{"compound": "C6H6N2O2Te", "space_group": "P-1, no. 2", "system": "P = 1.5 GPa", "method": "PET-OMat-S+D3(BJ) (machine-learned potential)", "atomic volume [Å3/atom]": 10}
{"compound": "NaIn3P2Te2", "space_group": "P-4m2", "method": "DFT (PBEsol)", "CBM effective mass [m_e]": 0.08}
{"compound": "ScMnAu2", "space_group": "P4/mmm, no. 123", "method": "MACE-MPA-0 (machine-learned potential)", "remark": "not the ground state", "bulk modulus [GPa]": 94}
{"compound": "LiZrRhPb", "space_group": "F-43m, no. 216", "method": "DFT (PBEsol)", "VRH Poisson's ratio": 0.300, "polycrystalline longitudinal sound velocity [km/s]": 4.537, "aggregate shear-wave velocity V_S [km/s]": 2.423, "Debye characteristic temperature from elastic data [K]": 313.2}
{"compound": "Y4HfN5", "space_group": "I4/m, no. 87", "method": "BEEF-vdW", "atomic volume [Å3/atom]": 14}
{"compound": "NbW3S7Se", "space_group": "P3m1", "method": "SCAN", "N(E) within ~0.4 eV of E_F [states/eV per atom]": 0.203}
{"compound": "Sr2CdH6", "space_group": "I4/mmm, no. 139", "system": "using the Ba2CdH6 cell parameters", "method": "SCAN+rVV10", "calculated E_gap [eV]": 1.3}
{"compound": "CaCuAs", "space_group": "P-62m, no. 189", "method": "r2SCAN meta-GGA", "atomic volume [Å3/atom]": 19}
{"compound": "Cu7Ag", "space_group": "P-6m2", "system": "+1.5% biaxial strain in the (10-10) plane, other dimensions held", "method": "TASK", "N(E) within ~0.2 eV of E_F [states/eV per atom]": 0.310}
{"compound": "Cu2HgSnSSe3", "space_group": "Cm, no. 8", "system": "-1.5% [001] uniaxial strain", "method": "vdW-DF-cx", "calculated E_gap [eV]": 0.0}
{"compound": "Al2Te5", "space_group": "C2/c", "method": "r²SCAN+rVV10", "formation energy [eV atom⁻¹]": -0.4}
{"compound": "demicheleite-(Br) (BiSBr)", "space_group": "Pnma, no. 62", "experiment": "band gap = 1.88 eV (SbSI type)", "method": "PBE0@PBE", "calculated E_gap [eV]": 3.3}
{"compound": "C13H16Ru", "space_group": "P212121", "experiment": "volume = 8.90 Å³/atom (150 K, diffraction)", "method": "r²SCAN+D3(BJ)", "remark": "doubtful: the cell isn't fully relaxed", "atomic volume [Å3/atom]": 8}
{"compound": "Pb2MgSbBi", "space_group": "Cmc21", "method": "MACE-MPA-0 (machine-learned potential)", "atomic volume [Å3/atom]": 33}
{"compound": "Y3Co2Sn4", "space_group": "P-6, no. 174", "method": "PET-OMat-S (machine-learned potential)", "arithmetic mean of the Voigt and Reuss shear moduli [GPa]": 43.38, "aggregate Young's modulus Y (VRH) [GPa]": 110.6, "C11 [GPa]": 135.2, "C12 [GPa]": 52.55, "C13 [GPa]": 59.53, "C33 [GPa]": 123.1}
{"compound": "ordered Cs1.5K1.5Bi", "space_group": "P3m1, no. 156", "method": "HSEsol", "calculated direct band gap [eV]": 0.462}
{"compound": "C22H16N2", "space_group": "P2_1/c, no. 14", "experiment": "a = 9.059, b = 7.515, c = 12.102 Å (single crystal, 120 K, single-crystal X-ray diffraction, on the paper's own axes)", "method": "HSE06+D3", "lattice constant a [Å]": 8.992, "c-axis length [Å]": 11.92, "crystallographic density D_x [g cm⁻³]": 1.255, "average nearest-neighbour interatomic distance [Å]": 1.149, "conventional unit cell angle β [°]": 93.09, "shortest N–neighbor distance in the first coordination shell [Å]": 1.323}
{"compound": "Cd3Be2STe4", "space_group": "Cm", "method": "DFT (PBEsol)", "formation energy [eV atom⁻¹]": -0.4}
{"compound": "Ti2V2C3", "space_group": "R3m, no. 160", "method": "rev-vdW-DF2", "N(E) within ~0.2 eV of E_F [states/eV per atom]": 0.507}
{"compound": "NbRhAu", "space_group": "I4mm, no. 107", "method": "DFT (PBEsol)", "N(E) within ~0.2 eV of E_F [states/eV per atom]": 0.651, "mean magnitude of the group velocity on the Fermi surface [10⁵ m/s]": 3.438}
{"compound": "VGa2", "space_group": "P6_222, no. 180", "method": "MACE-MPA-0 (machine-learned potential)", "remark": "without LO-TO splitting", "ω_max(Γ) [cm^-1]": 228}
{"compound": "Ru4AgPt3Al8", "space_group": "I4/mmm, no. 139", "method": "r2SCAN meta-GGA", "N(E) within ~0.4 eV of E_F [states/eV per atom]": 0.276}
{"compound": "Rb2CuTlF6", "space_group": "Fm-3m, no. 225", "method": "DFT (PBEsol)", "net magnetization [μB/atom]": 0.0}
{"compound": "PbSiO3", "space_group": "Pm-3m", "experiment": "PbSiO3 (alamosite, P2/c): formation enthalpy = -273.83 kcal/mol", "method": "MS2", "formation energy [eV atom⁻¹]": -1.8}
{"compound": "V3Se", "space_group": "I-42m, no. 121", "method": "PBEsol+DMFT", "maximum PM-phase persistent d-shell moment [μB]": 0.318, "maximum instantaneous local moment of a d shell [μB]": 1.934, "quasiparticle mass enhancement": 1.347}
{"compound": "PbGa2Se2Te2", "space_group": "Cccm, no. 66", "system": "using the BaGa2Se2Te2 cell parameters", "method": "HISS", "calculated E_gap [eV]": 2.1}
{"compound": "Hf2ZrNi4As4", "space_group": "I-42m, no. 121", "system": "using the Hf2ZrNi4Sb4 cell parameters", "method": "HSE06 hybrid DFT", "calculated E_gap [eV]": 0.8}
{"compound": "OsHBr2Cl4", "space_group": "C2/m, no. 12", "system": "biaxially strained by -1% in the (100) plane", "method": "CHGNet 0.3.0+D3(BJ) (machine-learned potential)", "atomic volume [Å3/atom]": 24}
{"compound": "NaFeAlH6", "space_group": "P312, no. 149", "system": "biaxially strained by -0.75% in the (0001) plane", "method": "HSE06 hybrid DFT", "calculated E_gap [eV]": 3.6}
{"compound": "rhombohedral S", "method": "HLE17", "CBM effective mass [m_e]": 1.76}
{"compound": "CaRuO4", "space_group": "I4_1/amd, no. 141", "method": "r2SCAN meta-GGA", "R(589 nm) [%]": 14.62, "optical constant n at 589 nm": 2.237, "k at 589 nm": 0.035, "optical constant n at 193 nm": 1.787, "k at 193 nm": 1.118}
{"compound": "BaCaSnBiO6", "space_group": "F-43m, no. 216", "system": "P = 9 GPa", "method": "r2SCAN meta-GGA", "lattice constant a [Å]": 8.275, "crystallographic density D_x [g cm⁻³]": 7.047, "average nearest-neighbour interatomic distance [Å]": 2.205, "shortest Ba–neighbor distance in the first coordination shell [Å]": 2.926, "longest center-to-vertex distance in the Ba coordination polyhedron [Å]": 2.926, "relative volume variation [%]": -5.495}